Calculated properties

Task: estimate the r2SCAN+D3(BJ) result for VSn2Se6 (space group C2/m) (+3% uniaxial strain along [010]).
Answer: lattice parameter a 19.65 Å, unit-cell edge length b 3.816 Å, c-axis lattice parameter 5.858 Å, density ρ 5.764 g/cm^3, nearest-neighbor distance averaged over all atoms 2.618 Å and shortest V–X distance (X in the first shell) 2.530 Å

Q: What does rVV10 give for alpha-O (space group C2/m)?
A: The lattice parameter a is 5.802 Å, the unit-cell edge length b is 3.350 Å, the c-axis lattice parameter is 4.239 Å, the density ρ is 1.536 g/cm^3, the nearest-neighbor distance averaged over all atoms is 1.228 Å and the β angle of the conventional unit cell is 122.9 degrees.
When it is measured, the density is 1538 kg/m³ (α).

Q: What does PBEsol give for Mn6Co7 (space group R-3m) (remark: doubtful: the run may have ended in a false, metastable or unconverged electronic or spin state)?
A: The lattice parameter a is 4.554 Å, the c-axis lattice parameter is 24.25 Å, the density ρ is 8.486 g/cm^3, the nearest-neighbor distance averaged over all atoms is 2.310 Å, the shortest Co–X distance (X in the first shell) is 2.241 Å and the distance from cobalt to the furthest atom in its first coordination sphere is 2.730 Å.

Task: estimate the PBEsol result for PuSe2 (space group P4/nmm).
Answer: lattice parameter a 4.040 Å, c-axis lattice parameter 8.065 Å, density ρ 10.14 g/cm^3 and nearest-neighbor distance averaged over all atoms 2.909 Å

Task: estimate the rVV10 result for C11H17NO3 (space group P1) (-1.5% uniaxial strain along [001]).
Answer: lattice parameter a 5.752 Å, unit-cell edge length b 6.431 Å, c-axis lattice parameter 8.210 Å, density ρ 1.331 g/cm^3, nearest-neighbor distance averaged over all atoms 1.164 Å and shortest H–X distance (X in the first shell) 1.080 Å

Task: estimate the r²SCAN result for In3S4 (space group Cmmm).
Answer: lattice parameter a 7.789 Å, unit-cell edge length b 10.66 Å, c-axis lattice parameter 3.836 Å, density ρ 4.930 g/cm^3, nearest-neighbor distance averaged over all atoms 2.649 Å and shortest S–X distance (X in the first shell) 2.637 Å

Task: estimate the r²SCAN result for Ca2MgNi4Al3 (space group P-4m2).
Answer: lattice parameter a 4.226 Å, c-axis lattice parameter 9.635 Å, density ρ 4.054 g/cm^3 and nearest-neighbor distance averaged over all atoms 2.550 Å

Task: estimate the r2SCAN+D3(BJ) result for C6N4 (space group P21/c) (+0.8% biaxial strain in the (010) plane).
Answer: lattice parameter a 6.909 Å, unit-cell edge length b 5.933 Å, c-axis lattice parameter 9.458 Å, density ρ 1.422 g/cm^3, nearest-neighbor distance averaged over all atoms 1.201 Å and shortest C–X distance (X in the first shell) 1.158 Å
Experiment gives C6N4 (P21/c) b = 6.214 Å (295 K, diffraction, on the paper's own axes).

Task: estimate the PBE+U result for Mn3Fe4HgO12 (space group C2/m).
Answer: lattice parameter a 10.68 Å, unit-cell edge length b 7.476 Å, c-axis lattice parameter 7.534 Å and β angle of the conventional unit cell 134.8 degrees

Q: What does r2SCAN+D3(BJ) give for C14N2H6SeS (space group P1)?
A: The lattice parameter a is 3.836 Å, the unit-cell edge length b is 5.881 Å, the c-axis lattice parameter is 12.29 Å, the density ρ is 1.908 g/cm^3 and the nearest-neighbor distance averaged over all atoms is 1.254 Å.

Task: estimate the PBEsol result for full-Heusler ZrCo2Ga.
Answer: lattice parameter a 5.977 Å, density ρ 8.674 g/cm^3 and nearest-neighbor distance averaged over all atoms 2.588 Å

Q: What does r²SCAN give for Co7RhNi2 (space group P3m1)?
A: The lattice parameter a is 2.519 Å, the c-axis lattice parameter is 20.19 Å, the density ρ is 9.469 g/cm^3 and the nearest-neighbor distance averaged over all atoms is 2.447 Å.

Q: What does PBEsol give for Rh5PtNi4 (space group P3m1) (-1.2% uniaxial strain along [0001])?
A: The lattice parameter a is 2.653 Å, the c-axis lattice parameter is 20.70 Å, the density ρ is 12.43 g/cm^3, the nearest-neighbor distance averaged over all atoms is 2.510 Å, the shortest Pt–X distance (X in the first shell) is 2.653 Å and the distance from platinum to the furthest atom in its first coordination sphere is 2.757 Å.

Q: What does HSE06 give for 4H-ZnS (space group P6_3mc) (+0.5% biaxial strain in the (11-20) plane)?
A: The lattice parameter a is 3.847 Å, the c-axis lattice parameter is 12.61 Å, the density ρ is 4.022 g/cm^3, the nearest-neighbor distance averaged over all atoms is 2.352 Å, the shortest S–X distance (X in the first shell) is 2.352 Å and the distance from sulfur to the furthest atom in its first coordination sphere is 2.362 Å.
As measured, unstrained ZnS (4H, P63mc) has a = 3.82, c = 12.48 Å. As measured, unstrained ZnS (phase not stated) has a density of 4.09 g/cm³ (300 K).

Task: estimate the HSE06 result for TlLi2BiCl6 (space group R-3).
Answer: lattice parameter a 6.660 Å, c-axis lattice parameter 23.23 Å, density ρ 3.573 g/cm^3, nearest-neighbor distance averaged over all atoms 2.638 Å, shortest Tl–X distance (X in the first shell) 3.262 Å and distance from thallium to the furthest atom in its first coordination sphere 3.262 Å

Task: estimate the r²SCAN result for La6Sn3O2 (space group I4/mmm) (+1.6% biaxial strain in the (001) plane).
Answer: lattice parameter a 4.999 Å, c-axis lattice parameter 26.27 Å, density ρ 6.180 g/cm^3, nearest-neighbor distance averaged over all atoms 2.723 Å, shortest La–X distance (X in the first shell) 2.414 Å and distance from lanthanum to the furthest atom in its first coordination sphere 2.559 Å

Task: estimate the r²SCAN result for Nb2Co2GeSi (space group Pmc21).
Answer: lattice parameter a 3.677 Å, unit-cell edge length b 7.059 Å, c-axis lattice parameter 6.263 Å, density ρ 8.262 g/cm^3 and nearest-neighbor distance averaged over all atoms 2.405 Å

Task: estimate the r2SCAN+D3(BJ) result for C16H10ZnN4S4 (space group C2).
Answer: lattice parameter a 22.61 Å, unit-cell edge length b 4.948 Å, c-axis lattice parameter 7.933 Å, density ρ 1.793 g/cm^3, nearest-neighbor distance averaged over all atoms 1.254 Å and β angle of the conventional unit cell 109.4 degrees

Task: estimate the PBEsol result for HgAlBSnO6 (space group R3).
Answer: lattice parameter a 5.117 Å, c-axis lattice parameter 15.65 Å, density ρ 6.362 g/cm^3 and nearest-neighbor distance averaged over all atoms 1.678 Å

Task: estimate the r²SCAN result for In2GaS (space group Cmcm) (-1% biaxial strain in the (010) plane).
Answer: lattice parameter a 4.103 Å, unit-cell edge length b 21.59 Å, c-axis lattice parameter 4.000 Å, density ρ 6.215 g/cm^3, nearest-neighbor distance averaged over all atoms 2.755 Å and shortest S–X distance (X in the first shell) 2.664 Å

Q: What does HSE06 give for rhombohedral KNbO3 (space group R3m)?
A: The lattice parameter a is 5.671 Å, the c-axis lattice parameter is 6.983 Å, the density ρ is 4.611 g/cm^3, the nearest-neighbor distance averaged over all atoms is 2.049 Å, the shortest K–X distance (X in the first shell) is 2.753 Å and the distance from potassium to the furthest atom in its first coordination sphere is 2.941 Å.
Measurements on KNbO3 (perovskite type) find a density of 4.62 g/cm³ (X-ray cell volume).

Task: estimate the r²SCAN result for RhCuAl3 (space group I4mm).
Answer: lattice parameter a 3.146 Å, c-axis lattice parameter 13.84 Å, density ρ 5.998 g/cm^3 and nearest-neighbor distance averaged over all atoms 2.570 Å

Q: What does PBEsol give for Fe5Co3Ni6 (space group Cm)?
A: The lattice parameter a is 20.70 Å, the unit-cell edge length b is 2.462 Å, the c-axis lattice parameter is 5.895 Å, the density ρ is 8.969 g/cm^3, the nearest-neighbor distance averaged over all atoms is 2.444 Å and the β angle of the conventional unit cell is 94.96 degrees.

Q: What does PBEsol give for Mn2FeCo4Ni5 (space group Pmm2) (+1.5% biaxial strain in the (001) plane)?
A: The lattice parameter a is 3.539 Å, the unit-cell edge length b is 3.565 Å, the c-axis lattice parameter is 10.16 Å, the density ρ is 9.002 g/cm^3, the nearest-neighbor distance averaged over all atoms is 2.438 Å and the shortest Ni–X distance (X in the first shell) is 2.435 Å.